vanadium(IV) oxide (Pbca) | hybrid DFT (HSE06) | largest site-resolved magnetic moment: 0.77 μB | magnetic polarization J: 0.38 T | min(E_non-FM) − E_FM: 10 meV per magnetic atom
CsMn4As3 (P4/mmm) | DFT (r2SCAN) | bulk modulus: 34 GPa
In2BeS4 (I-42m) | DFT (r2SCAN) | mean atomic volume: 22.9 A^3/atom
KLiMg2H6 (P-31m) | DFT (r2SCAN) | enthalpy of formation: -0.33 eV/atom
Pt4PdTiSc2 (P4/mmm) | DFT-PBE | largest site-resolved magnetic moment: 0.35 μB | magnetic polarization J: 0.00 T | unsigned degree of spin polarisation at E_F: 0.0 % | min(E_non-FM) − E_FM: -0.8 meV per magnetic atom
NbAlRa2O6 (Fm-3m) | r2SCANh | calculated E_g (direct): 4.35 eV | crystal density: 8.42 g/cm^3 | energy relative to competing phases: 86 meV/atom
Ni4Cu3LaO12 (Im-3) | DFT (r2SCAN) | mean atomic volume: 9.4 A^3/atom
Al2CuLiSe4 (I-4) | hybrid DFT (HSE06) | mean atomic volume: 22.4 A^3/atom
ScLiCl2 (P6_3/mmc) | r2SCAN+rVV10 | crystal density: 2.97 g/cm^3 | cohesive energy (E_coh): 3.86 eV/atom
Ni2Mg (P6_3/mmc) | DFT (r2SCAN) | bulk modulus: 133 GPa
PbInRb (P4/nmm) | DFT (r2SCAN) | enthalpy of formation: -0.30 eV/atom
inverse trirutile Cr2WO6 (P42/mnm) | r2SCAN+U | crystal density: 6.81 g/cm^3 | energy relative to competing phases: -19 meV/atom [measured: density = 6680 kg/m³]
Ni5Al3 (R-3m) | DFT (r2SCAN) | bulk modulus: 188 GPa
rubidium polyphosphate (Cmc2_1) | hybrid DFT (HSE06) | calculated band gap: 6.57 eV
CoMn2Li5P2H6 (C2/m) | DFT (r2SCAN) | enthalpy of formation: -0.48 eV/atom
Co3UB2 (P6/mmm) | DFT (r2SCAN) | enthalpy of formation: -0.35 eV/atom
Ru3O5F (Cmmm) | DFT-PBE | calculated band gap: 0.00 eV
ordered Cs0.75Rb0.25AlCl4 (Pm) | DFT (r2SCAN) | magnetic moment per atom: 0.00 Bohr magnetons per atom
Co2FeSe4 (C2/m) | r2SCAN+rVV10 | crystal density: 6.85 g/cm^3 | energy relative to competing phases: 42 meV/atom | cohesive energy (E_coh): 3.99 eV/atom | electronic density of states at the Fermi level N(E_F): 0.35 per eV per atom
NaIO2F2 (Cmcm) | DFT-PBE | mean atomic volume: 16.7 A^3/atom [measured: volume = 15.43 Å³/atom (293 K, diffraction)]
Rh2VSn (Fm-3m) | DFT-PBE | magnetic moment per atom: 0.65 Bohr magnetons per atom
Mn2Fe2NiIr3 (P4mm) | DFT (r2SCAN) | enthalpy of formation: -0.25 eV/atom
Rb2FeO3 (C2/c), double counting: following, kelvin: 600 | PBEsol+DMFT at 600 K | share of the density of states projected onto magnetic ions at the poorer gap edge in dynamical mean-field theory (0 if there is no gap or a wide band sets it): 38 %
NiMn6Ca3As6 (P1) | r2SCAN+rVV10 | magnetic moment per atom: 0.00 Bohr magnetons per atom